Calculated properties

ordered GaP₀.₅As₀.₅ [P4̄m2] by DFT-PBEsol (remark: without LO-TO splitting) → ω_max(Γ) 358 cm-1
rock-salt NaCl [Fm-3m] by DFT-PBEsol (remark: without LO-TO splitting) → ω_max(Γ) 171 cm-1 [experiment: NaCl (Fm-3m): highest zone-centre phonon = 164 cm⁻¹ (film, far-infrared transmission)]